Q: What does optB88-vdW give for Se on the N site in C1 Cr1 Mo2 N2 (space group P-6m2) (substituted fraction x = 1/8) (remark: doubtful)?
A: The density of states within about 0.4 eV of the Fermi level is 0.500 states/eV per atom, the spin polarisation near the Fermi level is 8.55 %, the net spin moment of the cell is 0.825 μB and the largest spin moment on one atom is 2.584 μB.

Q: What does LDA+U give for F substituting for O (next to 2 Cr, 1 Sc and 1 Zn) in ScZnCrO4 (space group Imma) (1 in 16) (remark: doubtful)?
A: The net spin moment of the cell is 0.015 μB and the largest spin moment on one atom is 3.129 μB.

Q: What does SevenNet-l3i5 (machine-learned potential) give for a (0001)-oriented Mo3 Ta4 surface (space group R-3m) (film thickness 6.5 Å)?
A: The surface energy is 2.65 J/m2.

Q: What does TM give for a (100)-oriented N2 Zr3 surface (space group Immm) (film thickness 9.8 Å) (remark: doubtful: it includes the strain energy of another functional's geometry)?
A: The surface energy is 2.86 J/m2.

Q: What does PBEsol give for Mo5 Nb1 W2 (space group I4/mmm)?
A: The volume is 15.6 Å³/atom.

Task: estimate the rMS-RPBEl result for the (110) surface of Ca2AuGa (space group Fm-3m) (10.2 Å film) (remark: doubtful).
Answer: density of states within about 0.2 eV of the Fermi level 0.657 states/eV per atom

Task: estimate the WC result for a neutral Te-on-Pt antisite in a sheet of Cl2 Pt1 Te1 (32 atoms/cell).
Answer: electron affinity 5.05 eV

When undoped InSe (R3m) is measured, the band gap is 1.22 eV (modulated reflectance at room temperature).
Q: What does r²SCAN+D3(BJ) give for Lu substituting for In (site 1 of 2) in gamma-InSe (space group R3m) (1 in 14)?
A: The computed widest gap near the Fermi level is 0.979 eV and the computed gap between filled and empty levels is 0.979 eV.